Computed values

Crystal & Symmetry & Functional & Result & experiment \\
\hline
LiSrCO$_3$F & P$\bar{6}$, #174 & r²SCAN & volume 12 Å³/atom & - \\
InK$_5$B$_6$O$_{12}$ & C2, #5 & r²SCAN & calculated Kane energy of the transition across the least direct gap 1.09 eV & - \\
rhombohedral RbGeBr$_3$ & - & r²SCAN & volume 36 Å³/atom & RbGeBr3 (Pna21): volume = 34.80 Å³/atom (diffraction) \\
Sn$_2$In$_2$Cd & P$\bar{3}$m1, #164 & r2SCAN+rVV10, from the optical spectrum & plasma energy of the free electrons 8.46 eV & - \\